According to DFT (LDA), RbAg2TlSe2 (P-3m1) has a formation energy of -0.43 eV/atom.
According to vdW-DF-C09, CaHgGe (P63mc) (remark: doubtful: it includes the strain energy of another functional's geometry) has an energy relative to the P63/mmc structure of -54.19 meV/atom.
At the DFT (LDA) level, Ruddlesden-Popper Ba2SnO4 (I4/mmm) (+1% uniaxial strain along [110]) shows a calculated band gap of 2.56 eV.
According to r2SCAN+D3(BJ), BiSe2 (C2/m) (-0.75% isotropic strain within the (001) plane) has a hole mass (harmonic mean over directions) of 0.246 m_e, an energy relative to the unstrained cell of 1.058 meV/atom and a mean in-plane stress, positive in tension of -0.778 GPa.
According to hybrid DFT (HSE06), ordered MgS0.25Se0.5Te0.25 (C222) has a calculated band gap of 3.20 eV.
According to DFT (PBEsol), RuIrCo (P3m1) (at a pressure of 8 GPa) (remark: doubtful) has a magnetocrystalline anisotropy (positive for an easy axis) of 0.155 meV/atom and a magnetocrystalline anisotropy per volume (positive for an easy axis) of 1.999 MJ/m³.
At the PBEsol+SOC level, CrPt6Mn (P4/mmm) shows a density of states within about 0.2 eV of the Fermi level of 1.075 states/eV per atom, a largest spin moment on one atom of 3.685 μB and a largest orbital moment on one atom, in size of 0.175 μB.
At the BEEF-vdW level, Co2IrSi2 (P3m1) shows a magnetic moment of 0.20 μB/atom.
According to GW (G₀W₀@r2SCAN), ordered Mg0.5Zn0.5GaAlO4 (Imm2) has an onset of strong absorption (10 per μm) of 6.844 eV, a reflectance at 589 nm of 6.994 %, a refractive index at 589 nm of 1.719, an extinction coefficient at 589 nm of 0.000, a refractive index at 193 nm of 1.996 and an extinction coefficient at 193 nm of 0.095.
At the DFT (LDA) level, TaS2 (R-3m) (-1% uniaxial strain along [11-20]) shows a volume of 18.4 Å³/atom. As measured, unstrained TaS2 (Fmm2) has a volume of 35.06 Å³/atom (diffraction).
According to DFT (PBEsol), Ni2Ge (P63/mmc) has a volume of 11.4 Å³/atom.
According to DFT (r2SCAN), Nb4W2PtCu (R-3m) has a bulk modulus of 221 GPa.
According to DFT (r2SCAN), Ru4Rh2NiAl7 (C2/m) (at 3 GPa) has a longest distance from Ru to its first shell of neighbours of 2.978 Å and a change in volume of -1.355 %.
At the DFT (r2SCAN) level, CdPb4Se2Te3 (C2/m) (at a pressure of 1.5 GPa) shows a lattice constant a of 14.63 Å, a lattice constant b of 4.453 Å, a lattice constant c of 10.80 Å, a density of 8.087 g/cm³, a mean distance to the nearest neighbour of 2.997 Å and a mean distance from the Pb site to its 6 nearest neighbours of 3.166 Å.
At the hybrid DFT (HSE06) level, CaAu2Sn7 (I4/mmm) shows a density of states within about 0.2 eV of the Fermi level of 0.414 states/eV per atom.
At the MACE-MPA-0+D3(BJ) (machine-learned potential) level, Sr3TiSiO7 (I4mm) (remark: without LO-TO splitting) shows a highest zone-center phonon of 744 cm-1.
At the DFT (r2SCAN) level, CdI2-type HfS2 (uniaxially strained by +2% along [0001]) shows a hole mass (harmonic mean over directions) of 0.357 m_e.
According to DFT (r2SCAN), SnAu (R-3m) has a density of states within about 0.2 eV of the Fermi level of 0.413 states/eV per atom, a mean Fermi velocity of 14.03 10⁵ m/s, a shear modulus (Hill average) of 15.50 GPa, a Young's modulus (Hill average) of 43.62 GPa, an energy relative to the P63/mmc structure of 37.53 meV/atom and a Poisson's ratio (Hill average) of 0.407. As measured, SnAu (P63/mmc) has a Young's modulus of 87 GPa (nanoindentation). As measured, SnAu (δ, P63/mmc) has a Poisson's ratio of 0.3 (bulk specimen, resonance).
According to hybrid DFT (HSE06), Lu2Fe2O3Se2 (I4/mmm) (in the Pr2Fe2O3Se2 lattice) (remark: doubtful) has a calculated band gap of 1.27 eV.
At the PET-MAD-S 1.6 (machine-learned potential) level, ordered MgP0.5As1.5 (Cmc21) shows a volume of 24.2 Å³/atom.
According to HISS, Ag2CdGeTe3Se (Cm) has a calculated band gap of 0.93 eV.
According to hybrid DFT (HSE06), Sc2In3Ga2N7 (I4mm) (at a pressure of 2 GPa) has a calculated smallest direct gap of 1.670 eV.
At the hybrid DFT (HSE06) level, ordered Zr0.75Ti0.25S2 (P-43m) (remark: doubtful) shows a hole mass (harmonic mean over directions) of 0.817 m_e.
According to DFT (PBEsol), L12 Ni3Ge (Pm-3m) (on the lattice of Mn3Ge) has a bulk modulus of 163 GPa.
According to MACE-MPA-0 (machine-learned potential), Zr3W2 (I4/mmm) (uniaxially strained by -0.8% along [001]) has an energy relative to the unstrained cell of 0.406 meV/atom and a uniaxial stress, positive in tension of -0.773 GPa.
At the DFT (LDA) level, CO2 (P42/mnm) (at a pressure of 4 GPa) shows a lowest optical phonon at the zone centre (negative if imaginary) of 159.5 cm⁻¹.
At the hybrid DFT (HSE06) level, VZr3S7Se (P3m1) shows a largest spin moment on one atom of 1.227 μB.
At the DFT (r2SCAN) level, Pb2GeTe4 (P21/m) shows a density of 6.837 g/cm³, a mean distance to the nearest neighbour of 2.746 Å, a lattice constant a of 7.622 Å, a lattice constant b of 7.540 Å, a lattice constant c of 8.828 Å and a β of the conventional cell of 107.3 °.
According to hybrid DFT (HSE06), BaAs3 (C2/m) (+2% uniaxial strain along [001]) has a calculated band gap of 0.00 eV.
At the hybrid DFT (HSE06) level, Li4Co7O16 (P21) shows a largest spin moment on one atom of 2.980 μB.
At the mBEEF level, AuGe4 (Ccce) (-1.2% isotropic strain within the (010) plane) shows a density of states within about 0.2 eV of the Fermi level of 0.422 states/eV per atom, an energy relative to the unstrained cell of 22.27 meV/atom and a mean in-plane stress, positive in tension of 0.088 GPa.
At the hybrid DFT (HSE06) level, ordered Cu2HgSi0.5Ge0.5S2Se2 (P1) (at a pressure of 2 GPa) shows a calculated smallest direct gap of 1.157 eV.